RPBE run on face-centered cubic Au, (001) face, 12.2 Å film finished: average DOS within approximately ±0.2 eV of the Fermi level = 0.265 states/eV per atom
AM05 run on tetragonal AsCrFe (No. 129) (remark: doubtful) finished: average DOS within approximately ±0.2 eV of the Fermi level = 0.823 states/eV per atom, near-EF spin polarization = 54.52 %, highest spin magnetic moment among all atomic sites = 1.747 μB; vs experiment: AsCrFe (P-62m): ordered moment 0.89 μB (single crystal, for Cr, 2.5 K, single-crystal neutron diffraction)
DFT-PBEsol run on rhombohedral CaGeSi (No. 160), (112̄0) face, 11.7 Å film finished: average DOS within approximately ±0.2 eV of the Fermi level = 0.253 states/eV per atom
WC run on rhombohedral CuTa (No. 166) finished: average DOS within approximately ±0.2 eV of the Fermi level = 0.764 states/eV per atom, avg. Fermi velocity vF = 5.256 10⁵ m/s
revPBE run on face-centered cubic Ni, (111) face, 5.9 Å film finished: average DOS within approximately ±0.2 eV of the Fermi level = 1.701 states/eV per atom, near-EF spin polarization = -81.95 %, highest spin magnetic moment among all atomic sites = 0.771 μB
DFT-PBEsol run on fcc Zr, (001) face, 4.5 Å film finished: average DOS within approximately ±0.2 eV of the Fermi level = 1.316 states/eV per atom
DFT (r2SCAN) run on orthorhombic B₂FeNi (No. 31), (010) face, 10.2 Å film finished: average DOS within approximately ±0.2 eV of the Fermi level = 0.606 states/eV per atom
rev-vdW-DF2 run on orthorhombic MoN₂W (No. 44), (100) face, 5.7 Å film finished: average DOS within approximately ±0.2 eV of the Fermi level = 0.395 states/eV per atom
RPBE run on Fe2CoCu (Pmmm), (110) surface, 8.0 Å film finished: average DOS within approximately ±0.2 eV of the Fermi level = 0.987 states/eV per atom, near-EF spin polarization = -47.31 %, highest spin magnetic moment among all atomic sites = 2.616 μB
DFT-PBE run on HfZr3 (P-6m2), (11-20) surface, 6.4 Å film finished: average DOS within approximately ±0.2 eV of the Fermi level = 1.406 states/eV per atom
DFT-PBEsol run on tetragonal Cu₂Rh (No. 139), (001) face, 21.8 Å film finished: average DOS within approximately ±0.2 eV of the Fermi level = 1.073 states/eV per atom
LDA (VWN) run on tetragonal C₂HfZr (No. 123), (110) face, 7.0 Å film finished: average DOS within approximately ±0.2 eV of the Fermi level = 0.207 states/eV per atom
DFT-PBEsol run on NZr, (101̄0) slab, about 11 Å thick, with As for the outermost N (remark: doubtful) finished: average DOS within approximately ±0.2 eV of the Fermi level = 0.405 states/eV per atom
DFT (LDA) run on trigonal Te₂Zr (No. 164), nanosheet, 2 layers finished: average DOS within approximately ±0.2 eV of the Fermi level = 0.318 states/eV per atom
DFT-PBEsol run on B2 AlCo finished: average DOS within approximately ±0.2 eV of the Fermi level = 0.402 states/eV per atom
DFT (LDA) run on WC-type TaC (P-6m2), (11-20) surface, 6.0 Å film finished: average DOS within approximately ±0.2 eV of the Fermi level = 0.495 states/eV per atom
DFT-PBE run on tetragonal NbRu₂Ta (No. 123), (110) face, 6.5 Å film finished: average DOS within approximately ±0.2 eV of the Fermi level = 0.919 states/eV per atom
DFT-PBE run on AgCu2Sn (Pmn21), (100) surface, 8.9 Å film finished: average DOS within approximately ±0.2 eV of the Fermi level = 0.286 states/eV per atom
DFT-PBE run on tetrataenite (FeNi), (110) face, 8.9 Å film finished: average DOS within approximately ±0.2 eV of the Fermi level = 0.905 states/eV per atom, near-EF spin polarization = -62.66 %, highest spin magnetic moment among all atomic sites = 2.948 μB
DFT-PBE run on orthorhombic GeNiPd (No. 31), (100) face, 3.9 Å film finished: average DOS within approximately ±0.2 eV of the Fermi level = 0.884 states/eV per atom
DFT-PBEsol run on Ni2GeSi (P21/m), (010) surface, 3.4 Å film (remark: doubtful) finished: average DOS within approximately ±0.2 eV of the Fermi level = 0.322 states/eV per atom
DFT-PBEsol run on MnO₂, (100) slab, about 9 Å thick, with Se for the outermost O finished: average DOS within approximately ±0.2 eV of the Fermi level = 0.399 states/eV per atom, near-EF spin polarization = 16.22 %, highest spin magnetic moment among all atomic sites = 2.834 μB
DFT (LDA) run on orthorhombic IrPtSi₂ (No. 26) finished: average DOS within approximately ±0.2 eV of the Fermi level = 0.149 states/eV per atom
DFT (LDA) run on tetragonal CMoTi (No. 119), (100) face, 8.5 Å film finished: average DOS within approximately ±0.2 eV of the Fermi level = 0.794 states/eV per atom